First-principles data

At the PBEsol level, Al2NP (P3m1) shows a lattice constant a of 3.455 Å, a lattice constant c of 5.781 Å, a density of 2.749 g/cm³ and a mean distance to the nearest neighbour of 2.024 Å. According to PET-MAD-S 1.6 (machine-learned potential), InAlPAs (P3m1) (+2.4% biaxial strain in the (0001) plane) has a volume of 25 Å³/atom. At the PET-OMAD-S (machine-learned potential) level, D022 vanadium trialuminide ([110] axis strained uniaxially by +1.5%) shows a volume of 15 Å³/atom. At the r2SCAN level, alpha-germanium telluride (R3m, rhombohedral) (pressure: 1 GPa) shows a volume of 27 Å³/atom. As measured, GeTe (Fm-3m) at ambient pressure has a volume of 26.81 Å³/atom (diffraction).